Computed values

- double perovskite LiSr2ReO6 (space group Fm-3m, #225): HSE06@PBE calculated minimum vertical band gap 3.486 eV
- Hf2ZrTiO8 (hafnium zirconium titanium oxide) (space group C222, #21), +3.6% biaxial strain parallel to (001): GW (G₀W₀@PBEsol) calculated minimum vertical band gap 4.929 eV
- ordered Al0.75In0.25N (space group Pm-3m, #221): LDA calculated minimum vertical band gap 3.369 eV
- cubic double perovskite BYNO, (110) biaxial strain, ε∥ = +1.5%, ε⊥ = 0: HSE06@PBE calculated minimum vertical band gap 4.710 eV; vs experiment: unstrained Ba2YNbO6 (Fm-3m): band gap 3.8 eV (powder, diffuse reflectance)